DFT results

crystal & space group & system & functional & theoretical smallest direct gap [eV] & measured \\
\hline
anatase hafnium dioxide & - & +3.6% shear, axes [110] and [001] & TPSS & 4.859 & unstrained HfO2 (monoclinic, P21/c): smallest direct gap 5.61 eV (powder, 300 K, diffuse reflectance) \\
AlInO$_6$ScY & R3, no. 146 & +3% strain along the [1-100] axis, no transverse cell relaxation & DFT-HSE06 & 5.159 & - \\
Al$_2$BN$_3$ & P3m1, no. 156 & pressurized to 4 GPa & mBJ & 5.669 & - \\
ordered Cd$_{0.2}$Zn$_{0.8}$S & R3m, no. 160 & - & MS2 & 2.025 & Cd0.2Zn0.8S (alloy, F-43m): band gap 3.25 eV (film, 190 nm, optical absorption) \\